Calculated properties

monoclinic Mg10TlPb (#5) / PET-MAD-S 1.6 (machine-learned potential) / bulk elastic modulus: 40 GPa
hexagonal Mn2SeTe (#187) / SevenNet-l3i5 (machine-learned potential) / bulk elastic modulus: 55 GPa
Pd2Ni2GeSi3 (Pm) / PET-OMat-S (machine-learned potential) / bulk elastic modulus: 143 GPa
tetragonal AgAlCl4 (#112) / GGA-PBEsol / bulk elastic modulus: 8 GPa
willemite-II Si3N4 (#220) / LDA / bulk elastic modulus: 263 GPa; vs expt.: Si3N4 (P63/m): bulk modulus = 270 GPa (equation of state)
AgGaO2 (R-3m), on the lattice of AgInO2 / r²SCAN / bulk elastic modulus: 55 GPa; vs expt.: AgGaO2 (delafossite, R-3m): bulk modulus = 172 GPa (powder, high-pressure X-ray diffraction)
tetragonal GdNaInHg (#129) / PET-OMat-S (machine-learned potential) / bulk elastic modulus: 38 GPa
zincblende ZnTe / r²SCAN / bulk elastic modulus: 50 GPa; vs expt.: bulk modulus = 51 GPa (cubic ZnS type, mean cation polyhedral modulus, equals crystal's by symmetry)
trigonal InGa3Al2P6 (#156) / GGA-PBE / bulk elastic modulus: 75 GPa
zincblende AlAs (#216) / GGA-PBEsol / bulk elastic modulus: 72 GPa; vs expt.: bulk modulus = 77 GPa (zincblende)
alpha-Sn (Fd-3m) / WC / bulk elastic modulus: 43 GPa; vs expt.: bulk modulus = 43 GPa (diamond cubic (alpha))
B2 CoAl (Pm-3m) / GGA-PBEsol / bulk elastic modulus: 194 GPa; vs expt.: bulk modulus = 162 GPa (CsCl type)